First-principles data

Li8Ga in I4/mmm by r2SCAN meta-GGA -> energy of formation -0.09 eV/atom
Sr4Bi3Mn7AlO24 in R3 by HSE06 hybrid DFT -> energy of formation -1.89 eV/atom
ScCo2 in P63/mmc by r2SCAN meta-GGA -> energy of formation -0.27 eV/atom; vs lab value: ScCo2 (Fd-3m): formation enthalpy -97.49 kJ/mol, or -0.3368 eV/atom (powder, direct synthesis calorimetry)
Ti4Nb2V2Re4Hg3 in Cmmm by r2SCAN meta-GGA -> energy of formation -0.25 eV/atom
TaAg3Po4 in P-43m by r²SCAN+rVV10 -> energy of formation 0.01 eV/atom
NiTiW3O12 in R-3 by HSE06 hybrid DFT -> energy of formation -2.24 eV/atom
Ba3Si2O7 in P63/mmc by r2SCAN meta-GGA -> energy of formation -3.20 eV/atom
Li2PtO3 in C2/m by HSE06 hybrid DFT -> energy of formation -1.38 eV/atom